DFT results

Q: What does TM give for WTi2VO8 (tungsten titanium vanadium oxide) (P2/m, monoclinic)?
A: The net spin moment is 0.17 Bohr magnetons per atom.

Task: estimate the DFT (r2SCAN) result for MnRhCoGe (manganese rhodium cobalt germanide) (F-43m, cubic).
Answer: c12 161.9 GPa, c44 108.5 GPa, largest atomic spin magnetic moment 3.610 Bohr magnetons, ν (Hill average) 0.320, polycrystalline P-wave velocity 5.688 km s⁻¹ and transverse wave speed cT in a polycrystalline solid 2.929 km s⁻¹

Q: What does DFT (r2SCAN) give for Co3PdGe4 (C2/m)?
A: The calculated density is 8.700 g/cm³, the mean distance to the closest neighbouring atom is 2.408 Å, the cell parameter a is 11.67 Å, the cell parameter along the b axis is 3.804 Å, the lattice constant c is 5.044 Å and the interaxial angle β in the conventional cell is 102.1 deg.

Q: What does DFT-LDA give for VHf2SeS5 (Cm, monoclinic)?
A: The net spin moment is 0.11 Bohr magnetons per atom.

Q: What does hybrid DFT (HSE06) give for La2BiAlO6 (lanthanum bismuth aluminum oxide) (I4/m, tetragonal)?
A: The onset energy of strong light absorption (abs. coeff. 10/μm) is 4.650 eV, the R(589 nm) is 13.80 %, the refractive index at a wavelength of 589 nm is 2.182, the optical constant k at λ = 589 nm is 0.000, the refractive index at a wavelength of 193 nm is 3.098 and the optical constant k at λ = 193 nm is 0.836.

Task: estimate the DFT (PBEsol) result for Tl4AsP3S8Se8 (C2) (on the lattice of In4AsP3S8Se8).
Answer: electron band mass 0.16 m_e

Q: What does DFT (r2SCAN) give for Ga2SeSTe (Cc, monoclinic) ([010], [001] shear strain component = +3%) (remark: doubtful)?
A: The electron band mass is 0.40 m_e.

Task: estimate the hybrid DFT (HSE06) result for lead iron tantalate (P4/mmm, tetragonal) (remark: not the ground state).
Answer: largest atomic spin magnetic moment 4.258 Bohr magnetons
As measured, Pb2FeTaO6 (alloy, R3m) has an ordered moment of 3.08 μB (for Fe, 10 K, neutron powder diffraction).

Task: estimate the mBEEF result for ordered In0.125Al0.875As0.875P0.125 (Cm, monoclinic) (remark: doubtful: it includes the strain energy of another functional's geometry).
Answer: formation energy from the elements -0.62 eV atom⁻¹

Q: What does hybrid DFT (HSE06) give for intermetallic TiCr2Pd9 (P4/mmm, tetragonal)?
A: The computed band-gap energy is 0.00 eV.

Task: estimate the RPA@r²SCAN result for intermetallic Pt7Pb (Fm-3m, cubic).
Answer: formation energy from the elements -0.06 eV atom⁻¹

Task: estimate the DFT-LDA result for As2S2Se (R-3m, rhombohedral).
Answer: computed minimum vertical band gap 0.926 eV

Q: What does PET-OMat-S (machine-learned potential) give for intermetallic Nb2WRu4Co (C2/m, monoclinic)?
A: The Voigt–Reuss–Hill shear modulus is 90.80 GPa, the polycrystalline Young's modulus (Hill) is 242.7 GPa, the ν (Hill average) is 0.337, the polycrystalline P-wave velocity is 5.620 km s⁻¹, the transverse wave speed cT in a polycrystalline solid is 2.788 km s⁻¹ and the Debye temperature from elastic wave velocities is 379.4 K.

Q: What does RPA@r²SCAN give for ZrTaMo4 (Cmmm)?
A: The formation energy from the elements is -0.11 eV atom⁻¹.

Task: estimate the DFT (r2SCAN) result for ordered ZnS0.75Te0.125Se0.125 (Pm, monoclinic).
Answer: V/N 20.9 Å^3/atom

Task: estimate the PET-OMat-S (machine-learned potential) result for K2Cu2CrTe4 (potassium copper chromium telluride) (C2/m, monoclinic) (remark: without LO-TO splitting).
Answer: highest Γ-point phonon frequency 208 1/cm

Q: What does PET-OMat-S (machine-learned potential) give for LiHg2AlSe4 (lithium mercury aluminum selenide) (I-42m, tetragonal)?
A: The bulk modulus K is 38 GPa.

Q: What does hybrid DFT (HSE06) give for intermetallic Au5Zn4Sn (P4/mmm, tetragonal) (remark: doubtful: it includes the strain energy of another functional's geometry)?
A: The formation energy from the elements is -0.18 eV atom⁻¹.

Q: What does WC give for intermetallic MgCd2Sc6Pb3 (C2/m, monoclinic) (remark: doubtful: it includes the strain energy of another functional's geometry)?
A: The formation energy from the elements is -0.37 eV atom⁻¹.

Q: What does GFN1-xTB (tight binding) give for alpha-silicon nitride ([0001], [11-20] shear strain component = +5.4%) (remark: doubtful)?
A: The orientationally averaged effective hole mass (harmonic average) is 2.487 m_e.

Task: estimate the hybrid DFT (HSE06) result for LiBi4Nb3O14 (lithium bismuth niobium oxide) (C2/c, monoclinic) ([001], [010] shear strain component = +4.5%).
Answer: mean distance to the closest neighbouring atom 1.974 Å, shortest Nb–neighbor distance in the first coordination shell 1.849 Å and longest Nb bond length in the first coordination shell 2.236 Å

Task: estimate the GW (G0W0 from HSE06) result for Ag4C4N4Te3S (Pm) (+3% biaxial strain in the (001) plane).
Answer: onset energy of strong light absorption (abs. coeff. 10/μm) 3.974 eV, R(589 nm) 12.01 %, refractive index at a wavelength of 589 nm 2.061, refractive index at a wavelength of 193 nm 2.231 and optical constant k at λ = 193 nm 1.492

Q: What does mBEEF give for intermetallic AuAgPd6In4 (P3m1, trigonal)?
A: The formation energy from the elements is -0.44 eV atom⁻¹.

Task: estimate the PET-OMat-S (machine-learned potential) result for In2CrTeO8 (Cmmm, orthorhombic) (remark: without LO-TO splitting).
Answer: highest Γ-point phonon frequency 729 1/cm